[DD-r²SCANH with spin-orbit coupling] MgGeAs2 (I-42d): lowest direct band-to-band transition energy minus band gap in DD-r2SCANH = 0.00 eV
[r²SCAN] Rb2LiVO4 (Cmc21): calculated bandgap energy = 4.39 eV; vs experimental value: band gap = 3.8 eV (orthorhombic Cmc21, powder, UV-vis-NIR diffuse reflectance)
[r²SCAN] ordered GdMg1.5Cd0.5 (P63/mmc): formation enthalpy = -0.20 eV atom⁻¹
[r²SCAN+rVV10] K2WO4 (C2/m), (20-1) surface, atoms: as cut, against: water: ionisation energy I at the semilocal level = 4.60 eV, electron affinity (semilocal DFT) = -0.59 eV
[PBEsol] Ni3Se8 (R-3): volume per atom = 17.7 Å3/atom
[r²SCAN] titanium phosphide (Fm-3m): calculated density = 4.23 g/cm3, cohesion energy = 5.25 eV atom⁻¹, DOS at the Fermi level = 0.635 per eV per atom; vs experimental value: TiP (P63/mmc): density = 4.27 g/cm³ (X-ray)
[PBEsol] (201) InHf6N3 surface (P21/m): specific surface energy = 1.70 J/m²
[r²SCAN] YBi15Zr16O56 (R-3m): formation enthalpy = -2.64 eV atom⁻¹
[r²SCAN+rVV10] K4SeBr2 (I41/amd): calculated density = 2.58 g/cm3, cohesion energy = 2.98 eV atom⁻¹
[r²SCAN+rVV10] ordered KTe0.5S1.5 (P-3): smallest vertical gap to the next band up among states near the conduction band edge = 0.00 eV, lightest principal electron mass = 2.35 m₀, heaviest principal electron mass = 2.68 m₀, energy of the lowest opposite-spin conduction state above the conduction band minimum = 0.00 eV, interband spacing to the next-higher band at the electron band edge = 0.13 eV, closest approach in energy of the top valence band to the next lower band around the VBM = 0.19 eV
[HSE06] Lu5C2Cl9 (P-1): calculated bandgap energy = 2.88 eV
[r²SCAN] La5PTe4 (I4/mmm): modulus of rigidity (G) = 29 GPa, modulus of elasticity = 75 GPa